Simulation summary

vdW-DF-cx run on TaTe5 [Cmcm] finished: volume = 29.8 Å³/atom
HSEsol run on Cs7KPd4I24 [I-42m], no spin finished: volume = 40.0 Å³/atom
optB86b-vdW run on SbTe2 [C2/m] finished: volume = 33.4 Å³/atom
PBEsol run on Hg2Sb2O7 [Fd-3m] finished: volume = 12.8 Å³/atom
r²SCAN+rVV10 run on CrSbSe4 [C2/m] finished: volume = 23.9 Å³/atom
r2SCAN run on Hf6FeAl2 [P-62m] finished: volume = 19.5 Å³/atom
r2SCAN run on Al3Fe8 [C2/m] finished: volume = 12.3 Å³/atom
r²SCAN+rVV10 run on Na3S8Sn4 [C2/m] finished: volume = 22.3 Å³/atom
r2SCAN run on Y8MnSc23O48 [P1] finished: volume = 12.6 Å³/atom
r2SCAN run on AuCa2Ga7 [P4mm] finished: volume = 19.7 Å³/atom
r2SCAN run on BCo6Si2 [P-62m] finished: volume = 10.0 Å³/atom
r²SCAN+rVV10 run on BeNd2Sb4 [P-4m2] finished: volume = 26.0 Å³/atom
r2SCAN run on S4ScTa2 [Imm2] finished: volume = 18.4 Å³/atom
r2SCAN run on Na2PbIn2O6 [C2/m] finished: volume = 13.9 Å³/atom
r²SCAN+rVV10 run on LaZnGa [P63mc] finished: volume = 22.8 Å³/atom
r²SCAN+rVV10 run on Al8Cr4Dy [I4/mmm] finished: volume = 16.1 Å³/atom
r2SCAN run on Cd31CrO16Te16 [C2] finished: volume = 23.6 Å³/atom
r2SCAN run on CZr48 [P-31m], no spin finished: volume = 23.2 Å³/atom
r2SCAN run on Fe6Ge6Na [P6/mmm] finished: volume = 14.0 Å³/atom
r²SCAN0 run on Bi2O5Ti [Cmc2_1] finished: volume = 15.5 Å³/atom
r2SCAN run on CO2Ti6 [P-31m] finished: volume = 12.4 Å³/atom
r²SCAN+rVV10 run on Cu3PSSe3 [Cm] finished: volume = 19.3 Å³/atom
B3LYP run on LiCu7P8N16 [I-4] finished: volume = 9.8 Å³/atom
optB86b-vdW run on MgNa2Sn [P6_3/mmc] finished: volume = 27.5 Å³/atom; vs lab value: volume = 27.85 Å³/atom (293 K, diffraction)
r²SCAN+rVV10 run on AgMg3Se4 [Pm-3m] finished: volume = 20.3 Å³/atom
r2SCAN run on Ti4SnN3 [P63/mmc] finished: volume = 11.8 Å³/atom
r2SCAN run on TaBe2 [Fd-3m] finished: volume = 11.5 Å³/atom
HSE06 run on BaPt2S3 [P41212] finished: volume = 24.0 Å³/atom; vs lab value: volume = 23.55 Å³/atom (diffraction)
r2SCAN run on Ag2GeTe4Zn [I-42m] finished: volume = 30.6 Å³/atom
r2SCAN run on Nb8Os [I4/mmm] finished: volume = 17.5 Å³/atom
r2SCAN run on sylvanite (AgAuTe4) finished: volume = 29.4 Å³/atom; vs lab value: volume = 27.81 Å³/atom (diffraction)
r2SCAN run on AcAu3Si [I4mm] finished: volume = 21.9 Å³/atom